Benchmark for KBaYSi2O7 (P21/c)

### Volume
| source | value | notes |
|---|---|---|
| measured | 14.76 Å³/atom | diffraction |
| r²SCAN | 14.8 Å³/atom | calculated |